Calculated properties

Within r2SCAN+U, MnLaSbO6 (space group P312) is found to have a net magnetization of 0.00 μB per atom.
Within PBEsol, Y8C3N (space group R-3m) is found to have a ρ_calc of 4.85 g/cm^3, a decomposition energy ΔE_d (compound minus competing phases) of 1 meV per atom and a density of states at the Fermi energy of 0.68 per eV per atom.
Within r2SCAN, intermetallic Mg3MnNi2 (space group Fd-3m) (remark: the magnetic order is undecided) is found to have a net magnetization of 0.65 μB per atom.
Within r2SCAN, parawollastonite (CaSiO3) (space group P2_1/c) is found to have a shear modulus μ of 51 GPa and an elastic modulus of 131 GPa.
intermetallic Sc4PtAl (space group F-43m) (compare: mixture) was studied in RPBE, where its RPBE equilibrium volume equals 22.03 Å^3/atom, its energy of formation E_f at the RPBE level equals -0.645 eV atom⁻¹ and its highest RPBE on-site magnetic moment equals 0.00 μB.
Within r2SCAN, the scandium nickel germanide ScNi2Ge (space group Pnma) is found to have a heat of formation of -0.62 eV atom⁻¹.
Within isotropic Eliashberg theory in r2SCAN, the scandium zinc nitride Sc2ZnN (space group Cmcm) is found to have an isotropic Eliashberg T_c of 0.1 K.
Within Boltzmann equation in PET-MAD, on a structure that the potential relaxed and DFT didn't, Cu2In2SeS3 (space group C2) (temperature: 300) is found to have a mean LTC at room temperature (phonon Boltzmann equation, machine-learned force field) of 5.27 W/(m·K), a MLIP-BTE lattice thermal conductivity κ_L in the best-conducting direction at room temperature of 6.01 W/(m·K), a MLIP-BTE phonon thermal conductivity at room temperature, minimised over all directions of 4.85 W/(m·K), a ratio of maximum to minimum directional lattice thermal conductivity at room temperature from the Boltzmann transport equation with a machine learning interatomic potential of 1.24, a mean phonon thermal conductivity κ_ph at room temperature for isotopically pure material (Boltzmann transport, machine-learned force field) of 5.29 W/(m·K) and an average phonon broadening relative to mode frequency at room temperature from the BTE with a machine-learning force field of 3.24 %.
Within r2SCAN, the (0001) face of manganese titanium sulfide MnTi2S6 (space group P-31m) is found to have a surface formation energy of 0.04 J m-2.
intermetallic TlPb (space group R-3m) was studied in Eliashberg theory (on r2SCAN's linear response, with PBEsol's spin-orbit correction), where its Sommerfeld constant from r2SCAN with any spin-orbit coupling correction included equals 5.20 mJ/(mol K²), its anisotropic Eliashberg T_c (r2SCAN, with any spin-orbit correction) equals 5.4 K, its r2SCAN electron-phonon coupling constant λ including any spin-orbit correction equals 1.57, its T_c (iso. Eliashberg, r2SCAN, incl. any SOC correction) equals 5.2 K, its spread of the SC gap Δ(k) over the FS (r2SCAN, incl. any SOC correction) equals 34 % and its clean-limit λ_L (r2SCAN, SOC-corrected where applicable) equals 47 nm.
Within HSE06, Bi3SbTe6 (space group P2_1/m) is found to have a theoretical energy band gap of 0.95 eV.
Within r2SCAN+DMFT at 600 K with a fixed double counting, paramagnetic, with an assumed rate for phonons, intermetallic Zr2FeNi6 (space group C2/m) (double counting: fixed, bands: r2scan, kelvin: 600) is found to have a ρ(T = 600 K) calculated within DMFT of 86 μΩ cm.
Within isotropic Eliashberg theory in r2SCAN, Nb2CuCS2 (space group P3m1) is found to have a T_c (iso. Eliashberg, r2SCAN, incl. any SOC correction) of 3.2 K.
Within HSE06, alpha-AlLi3H6 (temperature: 300) is found to have a phonon thermal conductivity in the direction of highest conductivity at room temperature from HSE06 Boltzmann transport calculations of 6.16 W/(m·K), a directionally averaged lattice thermal conductivity κ_L of the isotopically pure crystal at room temperature from the HSE06 phonon BTE of 6.18 W/(m·K), a four-phonon scattering fraction for heat-carrying phonons at room temperature (BTE, HSE06) of 8.0 %, a thermal-conductivity-weighted median phonon mean free path at room temperature from HSE06 BTE calculations of 24.7 nm, a phonon thermal conductivity along a at room temperature from the BTE with HSE06 force constants of 6.14 W/(m·K) and a HSE06-BTE κ_l ∥ b at room temperature of 6.14 W/(m·K).
Within r2SCAN, kyawthuite (BiSbO4) is found to have a theoretical energy band gap of 3.36 eV.
Within r2SCAN, the (131) surface of W3Al2Si4 (space group C2) is found to have a surface formation energy of 2.22 J m-2.
Within Boltzmann equation in r2SCAN+rVV10, GdAuTe2 (space group P-421m) is found to have an average relative linewidth ⟨Γ/ω⟩ at room temperature from the r2SCAN phonon Boltzmann equation of 17.38 %.
Within r2SCAN+rVV10, BaCaMgP2 (space group Cmc21) is found to have a compression modulus of 49 GPa.
Y2SiTe (space group R-3m) (temperature: 300, grain: 1) was studied in r2SCAN+rVV10 (remark: without scattering by electrons; metallic, and in good metals electrons carry most of the heat; the lattice part leaves out scattering by electrons, so may be too high), where its r2SCAN Boltzmann-transport lattice thermal conductivity κ_l along the best-conducting direction at room temperature equals 15.93 W/(m·K), its directionally averaged lattice thermal conductivity κ_l at room temperature for a monoisotopic composition (Peierls–Boltzmann equation, r2SCAN) equals 16.00 W/(m·K), its κ_L along a at room temperature (BTE, r2SCAN) equals 14.69 W/(m·K), its κ_lat,b (300 K, BTE, r2SCAN) equals 14.69 W/(m·K) and its lattice contribution to the c-axis thermal conductivity at room temperature from Boltzmann transport theory at the r2SCAN level equals 15.93 W/(m·K).
the barium copper thorium selenide Ba2Cu2ThSe5 (space group C2/m) was studied in r2SCAN+rVV10, where its compression modulus equals 50 GPa.
Within HSE06, on the structure from r2SCAN+rVV10, of the electrons alone, at long wavelengths, K3GdI6 (space group C2) is found to have a birefringence of 0.034 and an optical refractive index of 1.725.
Ag3V2O8 (space group P-1) was studied in Boltzmann equation in the hybrid HSE06, where its off-diagonal share of the lattice thermal conductivity at room temperature in an HSE06 BTE calculation equals 6.26 % and its mean relative phonon linewidth at room temperature (HSE06) equals 2.5 %.
The (1 1 1) face of lead tin telluride Pb3SnTe4 (space group P4/mmm) was studied in r2SCAN+rVV10, where its surface formation energy equals 0.37 J m-2.
Within r2SCAN, VTiGeC (space group P6_3mc) is found to have a ratio of the second-largest to the largest principal plasma energy of 1, a flat-surface solar absorptance of 46 %, a T_vis (daylight, 10 nm thick film) of 24 %, a plasmonic FOM (−Re ε/Im ε) at 633 nm of 0.00, a reflectivity R(λ = 633 nm) of 48 % and a difference in %R between polarizations (λ = 633 nm) of 3 points.
Within Meep, on r2SCAN, the titanium selenide Ti5Se4 (space group I4/m) is found to have a wire-grid polarisation extinction ratio for 365 nm light of 16.0 dB and a WGP transmission T (λ = 365 nm) of 65 %.
Within r2SCAN, the (10-13) face of mercury tungsten nitride HgWN2 (space group P6_3/mmc) (remark: perhaps lowered by a distortion) is found to have a surface formation energy of 0.36 J m-2.
Within r2SCAN+rVV10, the ruthenium molybdenum selenide RuMo2Se4 (space group P1) is found to have a ρ_calc of 6.84 g/cm^3, a decomposition energy ΔE_d (compound minus competing phases) of 44 meV per atom and a cohesive energy per atom of 4.83 eV atom⁻¹.
Within r2SCAN, In3CuSb2Te2 (space group P-4m2) is found to have a κ-weighted median phonon MFP (r2SCAN, BTE, 300 K) of 103.6 nm and a four-phonon contribution to the total scattering rate of heat-carrying phonons at room temperature (BTE, r2SCAN) of 17.9 %.
Within r2SCAN+U, the potassium chromium vanadium oxide KCrV2O7 (space group P2/c) is found to have an average volume per atom of 12.0 Å^3/atom.
the tin telluride SnTe (space group Pnma) (temperature: 600, bands: hse06, carriers: electrons, doping: 19) was studied in perturbation theory (r2SCAN), where its high-frequency dielectric constant ε_∞ used in the AMSET calculation equals 20.2.
Within r2SCAN, LaB2C2 (space group P4/mbm) is found to have an average volume per atom of 11.6 Å^3/atom. In the lab, it shows a volume of 11.55 Å³/atom (diffraction).
Within r2SCAN, the chromium titanium nitride Cr3TiN4 (space group Pm-3m) is found to have a mean absorption cross section per unit volume of a small sphere in water at wavelengths from 400 to 700 nm of 14.8 μm² per μm³.